We ran r2SCAN on ZrRu$_2$Zn (Fm$\bar{3}$m) and found that its density is 9.75 g/cm³, its energy above competing phases is 102 meV/atom, its cohesive energy is 5.25 eV/atom and its states at Fermi level is 1.27 per eV per atom. When sodium tetrachlorogallate (NaGaCl$_4$) (P2$_1$2$_1$2$_1$) is calculated with HSE06, the calculated least direct gap is 5.89 eV. We ran r2SCAN on NbPt$_2$ (Immm) and found that its formation energy is -0.77 eV per atom. When Y$_4$HgTe$_3$ (Cmmm) is calculated with r²SCAN+rVV10, for the best-conducting or the mean polarisation, the energy of the lowest plasmon for the best-conducting or the mean polarisation is 15.23 eV. We ran r²SCAN with independent particles and HSE06's gap on KMoSbO$_6$ (Ima2) and found that its electronic permittivity by independent particles is 3.79, its Abbe number is 19.3, its spread of the onset of absorption between polarisations is 0.12 eV and its absorption coefficient at 589 nm is 0.00 per μm. When Sr$_3$Sc$_2$O$_5$I$_2$ (I4/mmm) is calculated with DD-r²SCANH with spin-orbit coupling, the excess of the least direct gap over the band gap by DD-r2SCANH is 0.00 eV. When SmCuO$_3$ (R$\bar{3}$c) is calculated with derived from VASP (r²SCAN) and from harmonic phonons (PBEsol), the harmonic heat capacity per volume at 298 K by PBEsol is 3.09 MJ/(m³·K). When BaZrTe$_3$ (Pnma) is calculated with r2SCAN, the net magnetic moment is 0.00 μB per atom. We ran HSE06 on SrCaI$_2$Br$_2$ (C2/m) and found that its calculated least direct gap is 5.07 eV. We ran a calculation of effective masses (r²SCAN on HSE06's structure, without spin-orbit coupling) on CsNaCd$_3$O$_4$ (Cm) and found that its hole mass in the lightest direction is 1.32 mₑ, its hole mass in the heaviest direction is 15.24 mₑ, its holes' distance to the next band at their edge is 0.09 eV, its electrons' least distance to the next band, among the states near their edge is 3.50 eV and its holes' least distance to the next band, among the states near their edge is 0.03 eV. We ran r2SCAN on ThRh3B (P63/mmc) and found that its density is 11.79 g/cm³, its energy above competing phases is 103 meV/atom, its cohesive energy is 6.51 eV/atom and its states at Fermi level is 0.04 per eV per atom. We ran r2SCAN on ThIrSi (I4$_1$md) and found that its calculated band gap is 0.00 eV. Measurements on it find a band gap of 0 eV (tetragonal, a metal, no gap). We ran r²SCAN+rVV10, from the Fermi surface on Ca$_3$Pd$_2$H$_7$ (I4/mmm) and found that its mean plasma frequency is 3.99 eV. We ran r2SCAN on Cs2PdI2Cl4 (I4/mmm) and found that its formation energy is -1.31 eV per atom. We ran r2SCAN on Ag$_3$O (R$\bar{3}$) and found that its volume is 15.3 Å³ per atom. When Ag3O (P-31m) is measured, the volume is 15.16 Å³/atom (diffraction). When NaY2AgSe4 (P2/m) (element: Ag) is calculated with r²SCAN+rVV10, harmonic, the lowest optical phonon at Γ (negative if imaginary) by r2SCAN is 32 cm⁻¹, the highest phonon at Γ without the LO shift by r2SCAN is 221 cm⁻¹, the lowest phonon among the waves that double the cell (negative if imaginary) by r2SCAN is 15 cm⁻¹, the most imaginary phonon (negative, or 0 if there is none) by r2SCAN is 0 cm⁻¹, the top of the phonon spectrum by r2SCAN is 237 cm⁻¹ and the mean phonon frequency by r2SCAN is 127 cm⁻¹.